Computed values

MGGAC predicts that InSrF<sub>6</sub> [Fm-3m] (at the lattice parameters of CaInF<sub>6</sub>) has a D(E) averaged from about 0.2 eV below to about 0.2 eV above E<sub>F</sub> of 1.916 states/eV per atom. LAK predicts that L12 GaFe<sub>3</sub> [Pm-3m] ((001) biaxial strain, ε = +1%) has a D(E) averaged from about 0.2 eV below to about 0.2 eV above E<sub>F</sub> of 0.619 states/eV per atom, a Fermi-surface average of v<sub>F</sub> of 3.711 10⁵ m/s, a spin polarisation near the Fermi level of -46.08 %, a largest local magnetic moment (spin contribution) of 2.824 μB, an E<sub>strain</sub> of 0.130 meV atom⁻¹ and an average in-plane stress (tensile positive) of -0.050 GPa. Experiment gives unstrained GaFe3 (Fm-3m) an ordered moment of 1.5 μB (for Fe, 298 K, site A). DFT (PBEsol) gives GaN [R3m] (+1.6% biaxial strain in the (0001) plane) (remark: without LO-TO splitting) a maximum zone-center phonon frequency (no LO-TO splitting) of 690 cm⁻¹. In experiments on unstrained GaN (F-43m), the highest zone-centre phonon is 552 cm⁻¹. optB88-vdW predicts that AuLaSeTe [R-3m] has a theoretical bandgap of 0.0 eV. HSE06 hybrid DFT gives Zr<sub>2</sub>BiNaO<sub>6</sub> [R3] (remark: without LO-TO splitting) a maximum zone-center phonon frequency (no LO-TO splitting) of 789 cm⁻¹. DFT (PBEsol) gives PBiO5 [C2/c] a formation energy per atom of -1.5 eV atom⁻¹. r2SCAN meta-GGA predicts that InZr<sub>4</sub>N<sub>2</sub>S [P-6m2] has an atomic volume of 16 Å^3/atom. r2SCAN meta-GGA predicts that SnS [Pnma] (-1.2% uniaxial strain along [001]) (remark: doubtful: it relaxed to a cell whose proportions differ from the given one's by over 8%) has an atomic volume of 25 Å^3/atom. When unstrained SnS (Pnma) is measured, the volume is 24.31 Å³/atom (diffraction).